Simulation summary

Formula  Space group  Method  Result  experimental value
(010)-oriented N3ScTi5 surface  Pmn21  r2SCAN  surface energy 2.6 J/m²  -
ordered W1.5Mo0.5N3  P21  r2SCAN  net moment 0.0 μB per atom  -
B6O12Po  R-3  r2SCAN+rVV10  bulk modulus 63 GPa  -
S3Y2  Fddd  r2SCANh  volume 26 Å³ per atom  S3Y2 (P21/m): volume 23.57 Å³/atom (293 K, diffraction)
Cu2O3Ti  Cm  r2SCAN  net moment 0.0 μB per atom  -
As4V5  I4/m  r2SCAN  energy of formation -0.6 eV per atom  -
Co16Fe7HfPSn7  F-43m  r2SCAN  bulk modulus 182 GPa  -
Cl2Li4O  I4/mmm  HSE06  computed least direct gap 7.11 eV  -